First-principles data

Experimentally, BAs (F-43m) has a volume of 13.63 Å³/atom (diffraction). With PBEsol, we obtain for w-BAs a volume of 14 Å³/atom.
With PBE+D3(BJ), we obtain for the (010) surface plane of ordered In₀.₂Al₀.₈P₀.₆As₀.₄ (Cm, #8) (film 4.0 angstroms in thickness) an ionization potential of 5.7 eV.
With r2SCAN, we obtain for a neutral La vacancy in La₂Pd₅Au₅ (P3̄m1, #164) (36-atom supercell, elemental reference states) (remark: doubtful: it includes the strain energy of another functional's geometry) a formation energy of 4.7 eV.
With PBEsol, we obtain for the (11-20) surface of Al2PAs (P3m1) (3.9 Å film) a mean distance to the nearest neighbour of 2.330 Å, a distance between the film's outermost nuclei of 2.546 Å and a shortest distance between two atoms of 2.301 Å.
With PBEsol, we obtain for a sheet of Cu₂WS₄ an electron affinity of 4.1 eV.
With rSCAN, we obtain for the (111) surface of Rh (Fm-3m) (10.9 Å film) a density of states within about 0.2 eV of the Fermi level of 1.524 states/eV per atom.
Calculations on the (001) surface plane of rock-salt ScN (film 6.8 angstroms in thickness) with PBEsol yield an electron affinity of 3.5 eV.
With PBEsol, we obtain for Ti₂CN (Pmmm, #47) a density of states within about 0.4 eV of the Fermi level of 0.314 states/eV per atom.
Experimentally, bulk PbS0.5Se0.5 (alloy, Fm-3m) has a band gap of 0.33 eV (300 K). Calculations on the (110) surface plane of ordered PbS₀.₅Se₀.₅ (P4mm, #99) (film 18.4 angstroms in thickness) with HSE06@PBE yield a calculated smallest direct gap of 1.436 eV.
Calculations on the (010) surface plane of MgZn₂O₃ (Imm2, #44) (film 14.7 angstroms in thickness) with PBE yield an ionization potential of 6.1 eV.
Calculations on a neutral Al vacancy (site 3 of 5) in GaAl₅P₆ (Cm, #8) (periodic cell with 36 atoms) with LDA (remark: doubtful: the moment doesn't fit the electron count, so bands are partly filled on this k-mesh) yield a net spin moment of the cell of 1.468 μB and a largest spin moment on one atom of 0.166 μB.
In experiments on bulk YNbO4 (C2/c), the band gap is 4.1 eV. Calculations on the (001) surface of YNbO4 (P2/c) (5.3 Å film) with HSE06@PBE yield a calculated smallest direct gap of 6.078 eV.